Simulation summary

compound	space group	theory	remark	result	expt.
delafossite CuFeO2	R-3m	r2SCAN+U	without LO-TO splitting	highest-frequency Γ mode without LO–TO splitting 687 cm^-1	highest zone-centre phonon = 692.3 cm⁻¹ (rhombohedral delafossite, single crystal, Raman spectroscopy)
Zn₂BeSe₂Br₂	P4̄m2	a calculation of effective masses (r2SCAN on HSE06's structure, without spin-orbit coupling)	-	electron DOS mass 0.25 m_0; hole DOS mass 3.31 m_0; average hole effective mass 1.15 m_0; minimum energy separation to the next conduction band for states near the CBM 0.80 eV; lightest principal electron mass 0.25 m_0; m*_e along the heaviest axis 0.29 m_0	-